Calculated properties

Formula	Symmetry	System	Theory	Remark	Result	measured
Sc2AsPO8	I-4m2	+0.75% biaxial strain in the (001) plane	DFT (r2SCAN)	-	mh* (harmonic average over directions) 3.236 m₀; strain energy 0.769 meV atom⁻¹; average of the two in-plane principal stresses (tension taken as positive) 1.891 GPa	-
titanium aluminum boride (Ti3AlB)	No. 221	-1.2% uniaxial deformation along [110]	DFT-PBE	-	density of electronic states g(E) within roughly 0.2 eV on either side of the Fermi level 0.610 states/eV per atom; strain energy 1.601 meV atom⁻¹; σ_uniaxial (tensile > 0) -2.712 GPa	-
Cu2P2S7	No. 12	-	MACE-MPA-0 (machine-learned potential)	doubtful: it relaxed to a cell whose proportions differ from the given one's by over 8%	incompressibility 29 GPa	-
rutile tin dioxide	-	-	DFT-PBEsol	-	mean atomic volume 12.7 Å^3/atom	volume = 11.91 Å³/atom (diffraction)
δ-hafnium nitride	-	-	DFT-PBE	-	mean atomic volume 11.6 Å^3/atom	volume = 11.53 Å³/atom (diffraction)
copper manganese aluminum selenide (CuMn4AlSe8)	No. 216	-	hybrid DFT (HSE06)	-	largest atomic spin magnetic moment 4.219 μB	-
cristobalite-type boron phosphate	-	uniaxial strain ∥ [100]: +1%, transverse dimensions constant	DFT-PBE	-	strain energy 0.300 meV atom⁻¹; σ_uniaxial (tensile > 0) 1.485 GPa	-
zinc-blende ZnO	-	-	GW (G0W0 from PBE)	-	computed min. direct gap 1.812 eV	band gap = 3.27 eV (zinc blende)
MgZnSe2	P-4m2	+0.5% biaxial strain in the (100) plane	PET-MAD-S 1.6 (machine-learned potential)	-	wavenumber of the lowest-lying optical phonon at the Brillouin zone centre (negative if imaginary) 78.93 cm^-1	-
cesium hexafluoroplatinate(IV) (Cs2PtF6)	No. 164	-	PET-MAD-S 1.6+D3(BJ) (machine-learned potential)	-	mean atomic volume 18.3 Å^3/atom	-
indium monosulfide (InS)	No. 194	initially NiAs-type	LDA (VWN)	doubtful: it includes the strain energy of another functional's geometry	E − E(P63/mmc) 102.0 meV atom⁻¹	-
ordered Ta0.25Nb0.75N	No. 166	at 4.5 GPa	DFT-PBE	-	density of electronic states g(E) within roughly 0.2 eV on either side of the Fermi level 0.433 states/eV per atom	-
bismuth ruthenium titanium oxide (Bi2RuTiO6)	No. 123	-	DFT-PBEsol	-	mean atomic volume 12.0 Å^3/atom	-
gallium vanadate (GaVO4)	No. 65	-	rSCAN	-	computed min. direct gap 0.669 eV	-
titanium bismuth iron oxide (TiBiFe2O6)	No. 146	-	PET-OMat-S (machine-learned potential)	-	elastic constant C44 23.51 GPa	-
AuNiIn8 intermetallic	No. 21	-	MACE-MPA-0 (machine-learned potential)	-	Voigt–Reuss–Hill shear modulus 9.08 GPa; E_Hill 25.41 GPa; ν_VRH 0.400; vL (polycrystal) 2.604 km/s; aggregate shear-wave velocity VS 1.065 km/s; Debye temperature ΘD from the average sound velocity 123.8 K	-
NbN	Fm-3m	-	DFT-PBE	-	incompressibility 309 GPa	bulk modulus = 319 GPa (on a polycrystal)
CrRh3 intermetallic	No. 221	-	DFT (LDA)	-	total magnetic moment per atom 0.28 μB/atom	-
α-cristobalite silica	No. 92	+3% isotropic strain within the (110) plane	non-SCC DFTB (tight binding)	-	strain energy 3.364 meV atom⁻¹; average of the two in-plane principal stresses (tension taken as positive) 1.323 GPa	-
PbCdSeTe	No. 160	+0.8% uniaxial deformation along [0001]	DFT-PBEsol	-	strain energy 0.248 meV atom⁻¹; σ_uniaxial (tensile > 0) 0.359 GPa	-
ScGe2SbTe5	No. 156	+3% isotropic strain within the (0001) plane	rev-vdW-DF2	-	unit-cell edge length a 4.342 Å; unit-cell edge length c 16.63 Å; mass density 5.810 g/cc; average nearest-neighbour interatomic distance 2.962 Å; min. Ge–1NN distance 2.943 Å; longest Ge–X distance (X = first-shell neighbor) 3.141 Å	-
potassium lithium copper sulfide (KLi2CuS2)	No. 187	-	PET-OMat-S (machine-learned potential)	-	mean atomic volume 18.6 Å^3/atom	-
Fe8Co7Ni intermetallic	No. 123	+1% isotropic strain within the (001) plane	EAM (force field)	-	mean atomic volume 11.4 Å^3/atom	-
ordered Zn0.75Hg0.25S0.25Te0.75	No. 25	-	B3LYP	-	computed energy band gap 1.74 eV	-
hafnium molybdenum oxide (HfMoO5)	No. 31	+2.4% uniaxial deformation along [010]	DFT-PBE	-	longest Mo–X distance (X = first-shell neighbor) 1.776 Å; mean transverse strain ε_trans -0.385 %	-
cadmium mercury zinc telluride (CdHgZnTe3)	No. 156	-	PBE+D3	doubtful: it includes the strain energy of another functional's geometry	formation enthalpy -0.25 eV per atom	-
In2GaSb2As	No. 44	-	MACE-MPA-0 (machine-learned potential)	-	Voigt–Reuss–Hill shear modulus 20.66 GPa; E_Hill 53.87 GPa; ν_VRH 0.304; Vickers hardness (empirical model) 3.119 GPa; vL (polycrystal) 3.693 km/s; aggregate shear-wave velocity VS 1.960 km/s	-
ruthenium iron selenide (RuFeSe4)	No. 10	-	MACE-MPA-0 (machine-learned potential)	-	wavenumber of the lowest-lying optical phonon at the Brillouin zone centre (negative if imaginary) 105.0 cm^-1	-
In2GeHfO7	No. 8	-	MACE-MPA-0 (machine-learned potential)	-	incompressibility 111 GPa	-
ZrTiGe2	Pmma	-	DFT-PBEsol	-	unit-cell edge length a 7.607 Å; unit cell dimension b 3.811 Å; unit-cell edge length c 4.726 Å; mass density 6.893 g/cc; average nearest-neighbour interatomic distance 2.693 Å; min. Ge–1NN distance 2.693 Å	-
ordered AlTa0.5Nb0.5O4	No. 8	+1.2% isotropic strain within the (001) plane	DFT-PBEsol	-	conduction-band effective mass 1.52 m₀	-
B2 HfRu	Pm-3m	-	DFT-PBEsol	doubtful	elastic constant C12 121.7 GPa; ν_VRH 0.291; vL (polycrystal) 5.024 km/s; aggregate shear-wave velocity VS 2.726 km/s; Debye temperature ΘD from the average sound velocity 356.2 K	-